Computed values

ordered Mg0.5Hg0.5Se (Cm), (010) slab, film thickness 4.3 Å; LDA (remark: doubtful: it includes the strain energy of another functional's geometry); surface energy σ 0.42 J m⁻²
La2N3OTa (Immm); r2SCAN+rVV10; hole eff. mass (directional harmonic avg.) 0.398 mₑ
Ga2Al3N5 (I4/mmm); HSE06; calculated direct gap Eg,dir 4.341 eV; vs expt.: Ga2Al3N5 (alloy, P63mc): band gap = 5.0 eV (film, 10 K, band-edge photoluminescence peak)
CoNb2Si2 (C2/m); r2SCAN; minimum nearest-neighbour distance 2.194 angstrom
SrZn3 (C2/m), (100) slab, film thickness 15.2 Å; HSE06; calculated bandgap energy 0.00 eV
Y2Cu2GeSn (P3m1), (11-20) surface, 8.7 Å film; LDA (remark: doubtful: it includes the strain energy of another functional's geometry); surface energy σ 1.72 J m⁻²
PtZn3 (I4/mmm), (100) surface, 5.6 Å film; HSE06 (remark: doubtful); near-Fermi-level density of states (DOS, window half-width ≈ 0.2 eV) 0.253 states/eV per atom
GdNi2O4 (I41/a), neutral Ni-on-Gd antisite defect (NiGd), supercell size: 28 atoms; r2SCAN; near-Fermi-level density of states (DOS, window half-width ≈ 0.4 eV) 0.367 states/eV per atom; spin polarisation in the vicinity of the Fermi level -48.03 %; M_tot per cell 27.68 μ_B; largest single-site spin moment (m_max) 6.756 μ_B